formula; symmetry; case; lab value; theory; calculated E_gap [eV]
HfSeTe; No. 24; -; -; B1WC; 2.10
Cu3CS4; No. 121; uniaxial strain ε = +1% along [001]; -; PBEsol; 0.00
RbCoS2; No. 166; -; -; PBEsol; 0.68
Ni2SnCuIn2; No. 187; -; -; TM; 0.00
ZrPd3; No. 221; -; -; LDA+SOC; 0.00
In2GaAl2P5; I-4m2; -; -; optB86b-vdW; 1.46
Sb3S4; No. 166; -; -; HSE06+D3(BJ); 0.00
La2Cd2Ge; No. 63; uniaxial strain ε = +0.75% along [100]; -; PBEsol; 0.00
GaAl3N2Sb2; Pm; -; -; HSE06; 0.00
Ta2V2HfCr7Mo4; No. 121; -; -; PBEsol; 0.00
Al2Se3; No. 33; at p = 1.5 GPa; Al2Se3 (wurtzite, P63mc) at ambient pressure: band gap = 3.1 eV (298 K); r2SCAN; 1.45
ordered MgP0.5As1.5; No. 36; -; -; PBEsol; 0.57
scheelite-type SrMoO4; No. 88; at p = 12 GPa; -; HSE06; 5.36
SnZrMoS6; P3m1; -; -; HSE06; 0.00
ZrNb4Co; P4/mmm; -; -; HSE06; 0.00
GaB2NAs2; P3m1; -; -; MS2; 0.29
SrCuBr4; I4/mcm; -; -; HSE06; 1.50
BaCu4As2; No. 166; (0001)-plane biaxial strain: +1.6%, cell clamped out of plane; -; r2SCAN; 0.00
In3Te2S2; No. 12; -; -; LDA; 0.00
Bi2Si3O9; P63/m; +0.75% biaxial strain in the (10-10) plane; -; HSE06; 5.07
YCu2AlGa; No. 107; at p = 20 GPa; -; PBEsol; 0.00
Nb2Ru; No. 140; -; -; PBEsol; 0.00
alpha-Ta2C; No. 164; (10-10) in-plane biaxial strain of -3%; unstrained Ta2C (P-3m1): band gap = 0 eV (a metal, no gap); v2-sregTM; 0.00
Mg2CdZnS4; No. 156; P3m1-ordered, unlike-pair fraction 10%; -; r2SCAN; 2.45
Sc4Fe; No. 87; +3% [001] uniaxial strain, lateral dimensions fixed; -; PBEsol; 0.00
15R-ZnS; No. 160; -; ZnS (F-43m): band gap = 3.7 eV (295 K, optical transmission); HSE06; 3.45
C14H14N4O4; No. 2; (100) in-plane biaxial strain of +1.5%; -; vdW-DF-cx; 1.55
WMoO6; R3m; -1% biaxial strain in the (0001) plane; -; HSE06; 3.31
C2H6Zn; No. 14; at p = 2 GPa; -; DD-r2SCANH; 6.80
Chevrel-phase Mo3S4; -; at p = 6 GPa; Mo3S4 (Mo6PbS8 type, R-3) at ambient pressure: band gap = 0 eV (a metal, no gap); WC; 0.00
SrAgSn; No. 187; -; -; HSE06; 0.00
UV2; No. 191; -; -; HSE06; 0.00